Computed values

Crystal; Symmetry; Case; observed; Theory; Remark; Result
tetragonal Pd4Ag2AlZn; P4/mmm, #123; -; -; r2SCAN; -; "crystal density 10.15 g/cm³; mean NN distance 2.648 Å; unit-cell parameter a 4.126 Å; c-axis length 7.049 Å; mean bond length between the Al site and its 12 nearest neighbours 2.692 Å"
orthorhombic HfRu4Ge3; Pmmm, #47; -; -; r2SCAN; -; "crystal density 11.55 g/cm³; mean NN distance 2.623 Å; unit-cell parameter a 3.117 Å; unit-cell parameter b 4.321 Å; c-axis length 8.547 Å; mean bond length between the Hf site and its 8 nearest neighbours 2.686 Å"
cubic Mn8O; Fm-3m, #225; -; -; PBEsol; doubtful; "crystal density 8.305 g/cm³; mean NN distance 2.038 Å; unit-cell parameter a 7.142 Å; mean bond length between the O site and its 6 nearest neighbours 1.899 Å"
orthorhombic PbSnHgSe3; Imm2, #44; -; -; r2SCAN; -; "crystal density 7.879 g/cm³; mean NN distance 2.901 Å; unit-cell parameter a 4.222 Å; unit-cell parameter b 6.055 Å; c-axis length 12.59 Å; mean bond length between the Hg site and its 6 nearest neighbours 2.946 Å"
trigonal BaAl2Mn2O8; P-3, #147; -; -; r2SCAN; -; "crystal density 3.485 g/cm³; mean NN distance 1.830 Å; unit-cell parameter a 5.354 Å; c-axis length 8.237 Å; mean bond length between the Mn site and its 4 nearest neighbours 1.773 Å"
orthorhombic Hf2HgC; Cmcm, #63; -; -; r2SCAN; -; "crystal density 14.03 g/cm³; mean NN distance 2.393 Å; unit-cell parameter a 3.267 Å; unit-cell parameter b 17.96 Å; c-axis length 4.595 Å; mean bond length between the Hg site and its 2 nearest neighbours 2.856 Å"
tetragonal Rh3Ni3Ru2Al8; P4/mmm, #123; -; -; r2SCAN; -; "crystal density 7.375 g/cm³; mean NN distance 2.540 Å; unit-cell parameter a 4.138 Å; c-axis length 11.87 Å; mean bond length between the Ru site and its 8 nearest neighbours 2.537 Å"
cubic FeIr3; Pm-3m, #221; uniaxially strained by +1.5% along [110]; unstrained FeIr3 (chengdeite, Pm-3m): density = 19.3 g/cm³ (X-ray density); PBEsol; -; "crystal density 19.47 g/cm³; mean NN distance 2.664 Å; d_min(Ir–first shell) 2.664 Å; largest Ir–ligand distance in the first coordination shell 2.705 Å; average transverse strain -0.344 %"
SrInGaO4; Imma; -; -; HSE06; -; "crystal density 5.774 g/cm³; mean NN distance 2.100 Å; unit-cell parameter a 6.326 Å; unit-cell parameter b 6.634 Å; c-axis length 9.214 Å; mean bond length between the Sr site and its 4 nearest neighbours 2.316 Å"
tetragonal strontium copper tungstate (Sr2CuWO6); I4/m, #87; -; a = 5.428, c = 8.413 Å (powder XRD); r2SCAN; -; "crystal density 6.894 g/cm³; mean NN distance 2.071 Å; unit-cell parameter a 5.388 Å; c-axis length 8.604 Å; mean bond length between the W site and its 6 nearest neighbours 1.925 Å"
rhombohedral PbHg2BeTe4; R3m, #160; -; -; HSE06; -; "crystal density 6.802 g/cm³; mean NN distance 2.732 Å; unit-cell parameter a 4.469 Å; c-axis length 47.75 Å; mean bond length between the Be site and its 4 nearest neighbours 2.602 Å"
Ta2CrMo; P4/mmm; -; -; r2SCAN; -; "crystal density 13.48 g/cm³; mean NN distance 2.732 Å; unit-cell parameter a 4.456 Å; c-axis length 3.162 Å; mean bond length between the Ta site and its 8 nearest neighbours 2.732 Å"
orthorhombic Tb3ZrP4; Cmmm, #65; -; -; PBEsol; -; "crystal density 7.017 g/cm³; mean NN distance 2.705 Å; unit-cell parameter a 7.763 Å; unit-cell parameter b 10.94 Å; c-axis length 3.858 Å; mean bond length between the P site and its 6 nearest neighbours 2.736 Å"
HgMg2Zn2STe4; P1; -; -; r2SCAN; -; "crystal density 5.191 g/cm³; mean NN distance 2.562 Å; unit-cell parameter a 7.556 Å; unit-cell parameter b 7.586 Å; c-axis length 11.55 Å; mean bond length between the Mg site and its 4 nearest neighbours 2.691 Å"
tetragonal TiV2Cu; P4mm, #99; -; -; r2SCAN; -; "crystal density 6.427 g/cm³; mean NN distance 2.581 Å; unit-cell parameter a 3.063 Å; c-axis length 5.874 Å; mean bond length between the V site and its 14 nearest neighbours 2.772 Å"
tetragonal MgZrCoIn; P4222, #93; -; -; PBEsol; -; "crystal density 6.840 g/cm³; mean NN distance 2.750 Å; unit-cell parameter a 6.586 Å; c-axis length 6.477 Å"